Simulation summary

- Mg1 S3 Ti1 (Cm, No. 8): DFT-HSE06 calculated energy gap 0.8 eV
- SrAl6ZrO12 (C2), -1% biaxial strain in the (100) plane: HSE06@PBE calculated energy gap 5.5 eV
- Al1 Co1 Cu1 Ir1 (F-43m, No. 216): DFT-PBEsol calculated energy gap 0.0 eV
- Ge2Pb3C3Sn2 (P3m1): RPBE calculated energy gap 0.0 eV
- TiGeSiO6 (P2): DFT-r2SCAN calculated energy gap 4.7 eV
- Al1 O3 V1 (R32, No. 155): SCAN calculated energy gap 0.0 eV
- Ge1 Si1 (Cm, No. 8): DFT-PBE calculated energy gap 0.5 eV; vs measured: Si0.5Ge0.5 (alloy, amorphous): optical gap = 1.43 eV (film, hydrogenated a-Si,Ge:H, about 50 at.% Ge, magnetron sputtered, Tauc plot)
- SnBiSbTe4, sheet, +1% uniaxial strain in its plane, at right angles to a shortest lattice vector: HSE06@PBE calculated energy gap 0.9 eV
- Mg6 S5 Se1 (P3m1, No. 156), -1% biaxial strain parallel to (10-10): DFT (LDA) calculated energy gap 2.4 eV
- hcp Au (P63/mmc), +0.5% biaxial strain in the (11-20) plane: DFT-PBE calculated energy gap 0.0 eV; vs measured: unstrained Au (Fm-3m): band gap = 0 eV (a metal, no gap)
- LaY (R-3m): DFT-PBE calculated energy gap 0.0 eV; vs measured: LaY (phase not stated): band gap = 0 eV (a metal, no gap)
- MnFeCo3Ni3 (P4mm), +4.5% uniaxial strain along [001]: DFT-PBEsol calculated energy gap 0.0 eV
- beta-Na3SbS4, P = 1 GPa: HSE06@PBE calculated energy gap 3.1 eV
- tetragonal ZrOS (P4/nmm), +1% uniaxial strain along [110]: HSE06@PBE calculated energy gap 1.8 eV
- KLiBi2O6 (R3): HSE06@PBE calculated energy gap 0.9 eV
- Ruddlesden-Popper Sr3Fe2O6, +2.4% equibiaxial strain in (110), other strain components zero: DFT-PBE calculated energy gap 0.0 eV
- As1 Ga4 P3 (Cm, No. 8), +3% strain along [010], no Poisson relaxation: HSE06@PBE calculated energy gap 1.6 eV; vs measured: GaP0.75As0.25 (alloy, F-43m): band gap = 2.12 eV (300 K, indirect, single-crystal epitaxial film, optical measurement)
- Pt2 Se6 V1 (P-3m1, No. 164), lattice fixed to that of VSn2Se6: rev-vdW-DF2 calculated energy gap 0.0 eV
- Al1 As2 Ga3 Sb2 (P1, No. 1), P1 atomic arrangement with 46% mixed pairs: DFT-r2SCAN calculated energy gap 0.0 eV
- Pt1 S7 Sn3 Zr1 (I4mm, No. 107): DFT-PBEsol calculated energy gap 0.0 eV
- O6 Pb2 Sn1 Ti1 (Pmm2, No. 25), lattice fixed to that of Pb2ZrSnO6: MS2 calculated energy gap 2.0 eV
- S1 Se1 W1 (P3m1, No. 156), lattice fixed to that of GeSSe: DFT-HSE06 calculated energy gap 0.0 eV; vs measured: S1 Se1 W1 (R3m): optical gap = 1.77 eV (film, 1 layer, 295 K, micro-photoluminescence peak)
- Hf1 S8 Sn2 Zr1 (C2/m, No. 12): DFT-PBE calculated energy gap 0.3 eV
- ZrTiSi2 (Pmc21), +0.5% uniaxial strain along [001]: DFT-PBEsol calculated energy gap 0.0 eV